Calculated properties

According to GW (G0W0 from r2SCAN), GaSiTe (R-3m, no. 166) (start: r²SCAN) has a calculated E_g of 1.46 eV.
At the rev-vdW-DF2 level, Bi2Ca2O2Se3 (C2/m, no. 12) shows a calculated E_g of 0.75 eV.
According to DD-r2SCANH with spin-orbit coupling, Mg2In2S5 (P-3m1) has a calculated E_g of 2.74 eV.
According to HSEsol, Ge4Te3Se (R3m, no. 160) has a calculated E_g of 0.35 eV.
According to DFT-HSE06, HfCu4Se4 (P-43m, no. 215) has a calculated E_g of 2.45 eV.
At the r2SCAN+U level, KTi(HPO4)(PO4) (Pc) shows a calculated E_g of 3.54 eV.
At the HSE06+D3 level, AlCd2AgTe4 (I-42m, no. 121) shows a calculated E_g of 1.97 eV.
According to G0W0 with spin-orbit coupling, Ga2TeSe2 (I41md, no. 109) has a calculated E_g of 2.82 eV.
At the DFT-r2SCAN level, α-EuB2O4 shows a calculated E_g of 0.34 eV.
At the G0W0 with spin-orbit coupling level, Bi2Mg2Ca (P-3m1, no. 164) shows a calculated E_g of 0.96 eV.
At the DFT-HSE06 level, InRb2Ge4As7 (Cm, no. 8) shows a calculated E_g of 0.06 eV.
According to DFT-r2SCAN, La4P3Br (R-3m, no. 166) has a calculated E_g of 0.00 eV.
At the DFT-r2SCAN level, CoHfGe2 (P4/nmm, no. 129) shows a calculated E_g of 0.00 eV.
At the r2SCAN+rVV10 level, Sc2BC2 (I4/mmm, no. 139) shows a calculated E_g of 0.00 eV.
According to DD-RSH-CAM with spin-orbit coupling, Lu2Si2O7 (C2/m, no. 12) has a calculated E_g of 8.57 eV. In the lab, it shows an optical gap of 7.15 eV (10 K, exciton peak in synchrotron VUV luminescence excitation).
According to DFT-r2SCAN, Pd2HfIn (Fm-3m) has a calculated E_g of 0.00 eV. In the lab, it shows a band gap of 0 eV (Heusler, a metal, no gap).
At the HSE06 with spin-orbit coupling level, AgRbGeF6 (P312, no. 149) shows a calculated E_g of 4.87 eV.
According to TASK, Ag2HgSnSe2S2 (C2) has a calculated E_g of 0.79 eV.
According to DFT-r2SCAN, orthorhombic IrV has a calculated E_g of 0.00 eV.
According to DFT-HSE06, TiGaO3 (P-3, no. 147) has a calculated E_g of 2.85 eV.
At the DFT-HSE06 level, Cu2TeSe3 (Cc, no. 9) shows a calculated E_g of 1.39 eV.
According to DFT-HSE06, AlS (R3m, no. 160) has a calculated E_g of 2.20 eV.
According to HSEsol, kesterite-type ZnAg2GeS4 has a calculated E_g of 2.12 eV. Measurements on ZnAg2GeS4 (tetragonal, I-42m) find a band gap of 2.5 eV.
At the DFT-HSE06 level, HgNa2S2 (P21/c, no. 14) shows a calculated E_g of 2.83 eV.
At the an optimally tuned hybrid with spin-orbit coupling level, SnZr3O8 (P-43m, no. 215) shows a calculated E_g of 6.23 eV.
According to DFT-HSE06, MgZnTi2O6 (R3) has a calculated E_g of 5.04 eV.
According to DFT-HSE06, chalcopyrite AlCuTe2 has a calculated E_g of 2.26 eV. As measured, AlCuTe2 (I-42d) has a band gap of 2.06 eV.
According to DFT-HSE06, chalcopyrite CuInSe2 (I-42d) has a calculated E_g of 0.75 eV. In experiments on it, the band gap is 1.04 eV (298 K).
According to r2SCANh, chalcopyrite SnCdP2 (I-42d, no. 122) has a calculated E_g of 1.28 eV. When it is measured, the band gap is 1.17 eV (chalcopyrite).
According to DFT-HSE06, MnCd3Te4 (Pmm2, no. 25) has a calculated E_g of 2.01 eV.
According to r2SCAN+rVV10, L10 PtPd has a calculated E_g of 0.00 eV.
At the DFT-r2SCAN level, Ir2YP (I41/amd, no. 141) shows a calculated E_g of 0.00 eV.